Computed values

| Formula | Space group | Case | Functional | Remark | Calculated band gap E_g [eV] | measured |
|---|---|---|---|---|---|---|
| Li₃Zn | I4/mmm | on the lattice of Pd3Zn | DFT-LDA | - | 0.0 | - |
| InS | R3m | -1.2% biaxial strain in the (0001) plane | LDA+SOC | - | 0.8 | unstrained InS (Pnnm): band gap 1.9 eV (single crystal, 300 K, optical measurements) |
| ordered Sn₀.₂₅Si₀.₇₅ | Imm2 | +1.6% uniaxial strain along [001], other dimensions held | GGA-PBEsol | doubtful: the gap is so narrow that the bands may be crossed or inverted | 0.1 | - |
| ZrTaGaC | P-3m1 | - | HSE | - | 0.0 | - |
| Fr₂Mn₂BrCl₅ | Amm2 | +1.6% uniaxial strain along [100] | r²SCAN | not the ground state | 2.6 | - |
| InSbS₄ | P2/m | -1.5% uniaxial strain along [010] | rVV10 | doubtful: the gap is so narrow that the bands may be crossed or inverted | 0.1 | - |
| Ag2Pd2SnSb | P4mm | - | r2SCAN+rVV10 | - | 0.0 | - |
| YRhPdZn | F4̄3m | - | PBEsol+DMFT | - | 0.0 | - |
| AuH4WNS4 | I-4 | - | HSE06+D3(BJ) | - | 2.2 | - |
| BaLaCd₂Sn₂ | P3̄m1 | - | PBEsol+SOC | - | 0.0 | - |
| HfCuGaAl | Pmmm | - | r²SCAN | - | 0.0 | - |
| Mg₃Zn₃S₂Te₃Se | Cm | - | GAM | - | 1.4 | - |
| As₃PSe₆ | Pm | - | HSE06+D3(BJ) | - | 0.4 | - |
| TaMo₄ | I4/m | +3.6% biaxial strain in the (001) plane | HSE | - | 0.0 | - |
| GeSe | P3m1 | on the lattice of GeS | LDA (VWN) | - | 0.0 | unstrained GeSe (orthorhombic, Pnma): band gap 1.16 eV |
| FrMgI₃ | P6₃/mmc | - | B3PW91 | - | 4.6 | - |
| CdHg₂Zn₃S₆ | Pmm2 | on the lattice of CdHg2Zn3Se6 | r²SCAN | - | 0.8 | - |
| MnAl₂Pd₉ | P3̄m1 | - | DFT-LDA | - | 0.0 | - |
| Sr₂MnO₂Cl₂ | I4/mmm | +1.6% uniaxial strain along [001] | r2SCAN+rVV10 | - | 0.0 | - |
| ordered BCl₁.₅I₁.₅ | Pm | at 3 GPa | HSE06+D3 | - | 3.6 | - |
| Zr₄W | I4/m | on the lattice of Ti4W | HSE | - | 0.0 | - |
| SiBr₃ | R3̄ | at 2 GPa | r2SCANh | - | 5.2 | - |
| ordered Ga₀.₂Al₀.₈P | I4̄ | - | TPSSh | - | 2.2 | - |
| NaAlSe₂ | I4̄2d | - | r²SCAN | - | 3.4 | - |
| TiSnS₂Se₂ | P3̄m1 | on the lattice of TiPtS2Se2 | HSE06+D3(BJ) | doubtful: the gap is so narrow that the bands may be crossed or inverted | 0.1 | - |
| SrO2 | Cmcm | on the lattice of CaO2 | HSE | - | 4.9 | - |
| CeCoSi₃ | Fmm2 | - | HSE | - | 0.0 | CeCoSi3 (BaNiSn3 type, I4mm): band gap 0 eV (a metal, no gap) |
| Al₈NP₇ | P4̄m2 | at 1.5 GPa | r²SCAN | - | 1.2 | - |
| Sr₃ZnO₄ | Cmmm | - | r2SCAN0 | - | 4.6 | - |
| ordered GaP₀.₂₅As₀.₇₅ | I4̄2m | - | ωB97X | - | 5.7 | GaP0.25As0.75 (alloy, F-43m): band gap 1.72 eV (film, photoluminescence) |
| SrRhO₆I | P312 | - | r2SCAN+D3(BJ)-ATM | - | 2.1 | - |
| Ga3Al3P2Sb4 | P3m1 | on the lattice of Ga3Al3P2As4 | r²SCAN | - | 0.0 | - |